LiBiO3 (R-3c)
functional: PBE0@PBE
calculated smallest direct gap: 2.148 eV
lab value: LiBiO3 (Pccn): optical gap 1.7 eV (diffuse reflectance)

SnZrSi2O8 (I-4m2)
functional: HSE06 hybrid DFT
calculated smallest direct gap: 4.670 eV

h-boron nitride, +2% biaxial strain in the (0001) plane
functional: BLYP
calculated smallest direct gap: 3.433 eV
lab value: BN (hexagonal (layered), P63/mmc): smallest direct gap 6.42 eV (film, 300 K, photocurrent excitation spectroscopy)

CdZnS2 (P3m1)
functional: AM05
calculated smallest direct gap: 1.574 eV

Ga4SbAs3 (P-43m)
functional: PBEsol0
calculated smallest direct gap: 1.346 eV
lab value: GaAs0.75Sb0.25 (alloy, F-43m): band gap 1.08 eV (film, 300 K, photoemission)

Sc2Sb2S3Te3 (Cm)
functional: DFT-LDA
calculated smallest direct gap: 0.843 eV

Ba2CaZr3O9 (P-3m1)
functional: SCAN
calculated smallest direct gap: 3.978 eV

InGa3N4 (P-4m2)
functional: PBE0
calculated smallest direct gap: 2.782 eV
lab value: In0.25Ga0.75N (alloy, wurtzite, P63mc): band gap 2.71 eV (film, spectroscopic ellipsometry)

SnBiSbTe4, atomically thin sheet, -1.5% biaxial strain in its plane
functional: GLLB-SC
calculated smallest direct gap: 1.360 eV

aluminium tantalate (Cmc21), +1.5% biaxial strain in the (001) plane
functional: DFT (PBEsol)
calculated smallest direct gap: 3.018 eV

Ge4SSe3 (Pm), at 2 GPa
functional: DFT-LDA
calculated smallest direct gap: 0.696 eV

zinc-blende InP (F-43m), +1% biaxial strain in the (001) plane
functional: GW (G0W0 from PBEsol)
calculated smallest direct gap: 1.054 eV
lab value: unstrained InP (F-43m): band gap 1.35 eV (300 K)